First-principles data

ThIr2Si2 [P4/nmm], +3% biaxial strain in the (001) plane, other dimensions held by GGA-PBEsol (remark: without LO-TO splitting) -> ω_max(Γ) 405 cm^-1
Mn2AuAl [Pmmm], -0.75% biaxial strain in the (001) plane by GGA-PBEsol -> net magnetization 1.47 μB per atom
NaMgPO3 [Cmcm] by r²SCAN -> E_form -1.72 eV atom⁻¹
WS3 [Pm-3m], +4.5% biaxial strain in the (001) plane, other dimensions held by HSE06 -> calculated energy gap 0.00 eV
Ti3AlC2 MAX phase by GGA-PBE -> mean density of states in a window of roughly ±0.4 eV centred on E_F 0.322 states/eV per atom
CoFe [Cmmm] by WC -> mean density of states in a window of roughly ±0.2 eV centred on E_F 0.898 states/eV per atom, ⟨v_F⟩ 3.511 10⁵ m/s, spin polarization around the Fermi energy -60.73 %, maximum local spin moment 2.543 μB [experiment: CoFe (CuZn type, Pm-3m): ordered moment 3 μB (for Fe, ordered state)]
MgSiN2 [R3m] by GW (G0W0 from PBE) -> calculated direct gap E_g,dir 3.388 eV [experiment: MgSiN2 (Pna21): smallest direct gap 6.35 eV (film, optical transmittance)]
AgGaSSe, free-standing 2D crystal by LDA (remark: doubtful) -> vacuum work function 5.85 eV
MnNbO4 [Cmmm] by r²SCAN (remark: not the ground state; doubtful: it includes the strain energy of another functional's geometry) -> E_form -2.59 eV atom⁻¹
ZrNbN2 [P-6m2] by MACE-MPA-0 (machine-learned potential) -> E_form -1.41 eV atom⁻¹
LaYTi2O6 [P4/mmm] by PET-OMat-S (machine-learned potential) -> cell volume per atom 12.1 Å3/atom
NbW2MoSi8 [P2/m], +1% biaxial strain in the (010) plane, other dimensions held by LDA (remark: doubtful) -> strain energy 4.305 meV per atom
NaGaTe2 [I-42d], on the lattice of AgGaTe2 by GGA-PBEsol -> hole eff. mass (directional harmonic avg.) 0.426 m_e
Nb3WO8 [Cmmm], at 12 GPa by GGA-PBEsol -> cell volume per atom 11.0 Å3/atom
P2TeO8 [Pnnm], +4.5% biaxial strain in the (001) plane, other dimensions held by GGA-PBE -> strain energy 15.74 meV per atom, mean in-plane normal stress in the tension-positive convention 4.574 GPa
LiFeS2O8 [C2/m], -1.5% biaxial strain in the (100) plane by PBE+U -> maximum local spin moment 4.174 μB [experiment: unstrained LiFeS2O8 (P21/c): ordered moment 4.33 μB (for Fe, 1.85 K, neutron powder diffraction)]
TaSnTe4 [P2/m] by PET-OMat-S (machine-learned potential) (remark: doubtful: it includes the strain energy of another functional's geometry) -> E_form -0.21 eV atom⁻¹
ordered AlP0.5As0.5 [Cm] by PET-OMAD-S (machine-learned potential) -> cell volume per atom 21.6 Å3/atom
B3 AlP, +1.5% uniaxial strain along [001] by GGA-PBEsol -> strain energy 1.212 meV per atom, σ (uniaxial, tension positive) 1.296 GPa
FeCoB2 [Pmn21], -0.75% biaxial strain in the (001) plane by GGA-PBE -> net magnetization 0.27 μB per atom
CrNbSe4 [Cmmm] by r²SCAN (remark: doubtful: it includes the strain energy of another functional's geometry) -> E_form -0.67 eV atom⁻¹
Pb2ZrTiO6 [P4/mmm], started as Cmmm by r²SCAN -> calculated direct gap E_g,dir 2.737 eV
Al4HfZrC5 [R3m], at 1.5 GPa by LDA -> ΔV/V_0 -0.721 %
CdZn2S3 [R3], -1% biaxial strain in the (0001) plane by PET-MAD-S 1.6 (machine-learned potential) -> strain energy 1.749 meV per atom, mean in-plane normal stress in the tension-positive convention -1.269 GPa